SrCoO6I (P312), on the lattice of SrRhO6I; DD-RSH-CAM; computed minimum direct energy gap 6.549 eV
wurtzite boron arsenide, -4.5% uniaxial strain along [0001], other dimensions held; DFT-HSE06; computed minimum direct energy gap 2.568 eV; vs measured: unstrained BAs (F-43m): smallest direct gap = 4.12 eV (298 K, ellipsometry)
Li2S3SeTa2 (P3m1, No. 156), +1.5% uniaxial strain along [1-100], other dimensions held; DFT-r2SCAN; computed minimum direct energy gap 1.367 eV
HTeTl (P-1, No. 2), +1.6% biaxial strain in the (100) plane; B3LYP (remark: doubtful: the step to a band edge, which was taken from another method's bands, may not hold here); computed minimum direct energy gap 1.054 eV
C5Si4Ti (I-4m2, No. 119); DFT-r2SCAN; computed minimum direct energy gap 1.319 eV
AuGaZr (F-43m, No. 216), -0.75% uniaxial strain along [001]; DFT-HSE06; computed minimum direct energy gap 0.993 eV
AuBiRb2 (Cmcm, No. 63); DFT-HSE06; computed minimum direct energy gap 1.296 eV
GeNaP (P6_3mc, No. 186); DFT-HSE06; computed minimum direct energy gap 1.989 eV
chalcopyrite copper gallium telluride; LDA (VWN); computed minimum direct energy gap 0.174 eV; vs measured: band gap = 1.23 eV (chalcopyrite)
ordered Cd0.5Hg0.5Se (R3m, No. 160); DFT-HSE06; computed minimum direct energy gap 0.476 eV
BaBi4Cs4Sr3 (I-42m, No. 121), +0.8% biaxial strain in the (001) plane; DFT-HSE06; computed minimum direct energy gap 1.221 eV; strain-induced change in total energy 0.424 meV/atom; mean in-plane normal stress in the tension-positive convention 0.162 GPa
hexagonal delafossite CuO2Y; DFT-HSE06; computed minimum direct energy gap 4.057 eV
AlGaO8P2 (C2, No. 5); DFT-HSE06; computed minimum direct energy gap 6.934 eV
AgCaP (P6_3/mmc, No. 194); DFT-r2SCAN; computed minimum direct energy gap 0.584 eV
powellite (calcium molybdate), +1% biaxial strain in the (110) plane; DD-RSH-CAM; computed minimum direct energy gap 6.471 eV; vs measured: unstrained CaMoO4 (tetragonal scheelite, I41/a): band gap = 3.79 eV (powder, UV-vis diffuse reflectance)
Cu3RbSSe (P3m1, No. 156); HSE03; computed minimum direct energy gap 2.702 eV; hole effective mass mh* harmonically averaged over directions 0.741 m_e